Experimentally, unstrained Ag3 P1 S4 (Pmn21) has a volume of 21.32 Å³/atom (diffraction). When Ag3 P1 S4 (P4̄3m, cubic) (+1% biaxial strain in the (111) plane) is calculated with r2SCAN, the volume is 22 Å³ per atom.

We ran r2SCAN on Al3 Ga2 O8 (C2/m, monoclinic) (+2% biaxial strain in the (010) plane, other dimensions held) (remark: without LO-TO splitting) and found that its highest zone-center phonon frequency is 746 cm⁻¹.

We ran LDA on TlAlPAs (P3m1) and found that its volume is 24 Å³ per atom.

We ran r2SCAN on antiperovskite Mn₃ZnN (remark: without LO-TO splitting) and found that its highest zone-center phonon frequency is 648 cm⁻¹.

When Ba4 Cl5 Sb1 (Immm, orthorhombic) is calculated with PBEsol, the formation energy is -2.2 eV per atom.

When Ba1 Bi1 Cd1 F1 (P4/nmm, tetragonal) is calculated with r2SCAN, the volume is 27 Å³ per atom.

When CuAg (Fd-3m) is calculated with PET-OMAD-S (machine-learned potential) (remark: without LO-TO splitting), the highest zone-center phonon frequency is 262 cm⁻¹.

We ran PBEsol on CsAuZnSe2 (Cmme) (+1.12% shear strain between [001] and [100]) and found that its energy relative to the unstrained cell is 0.143 meV/atom and its shear stress is 0.146 GPa.

When Mg2PtO4 (Cmmm) is calculated with PBEsol, the volume is 11 Å³ per atom.

In the lab, Y2S3 (monoclinic, P21/m) shows a band gap of 2.58 eV. We ran SOGGA11 on Y2S3 (Fddd) and found that its computed band gap is 2.1 eV.

We ran TPSS on Ir1 O5 W1 (Amm2, orthorhombic) and found that its computed band gap is 0.0 eV.

When In2GeBr2I2 (C2/m) is calculated with r2SCAN (remark: doubtful: it relaxed to a cell whose proportions differ from the given one's by over 8%; without LO-TO splitting), the highest zone-center phonon frequency is 136 cm⁻¹.